DFT results

LDA predicts that Ga4FeZnO8 (space group F-43m, No. 216) (at 9 GPa) has a largest local spin magnetic moment μ_spin of 3.419 μ_B. LAK predicts that rocksalt indium nitride has a V/N of 13.0 Å³/atom. Measurements on InN (P63mc) find a volume of 15.39 Å³/atom (diffraction). PBE predicts that rocksalt gallium nitride (space group Fm-3m, No. 225) has an ε∞ (isotropic average) of 8.482. Measurements on GaN (P63mc) find an electronic permittivity of 5.47 (from refractive index squared). PBEsol predicts that Al10Cu4Ru (space group R-3m, No. 166) (+0.8% biaxial strain in the (0001) plane) has a V/N of 16.1 Å³/atom.